Simulation summary

compound & space group & functional & volume [Å³ per atom] & measured \\
\hline
zinc-blende ZnS & #216 & PET-OMat (a learned potential that was trained on PBE), at its own relaxed structure and not DFT's & 20.2 & volume = 19.78 Å³/atom (diffraction) \\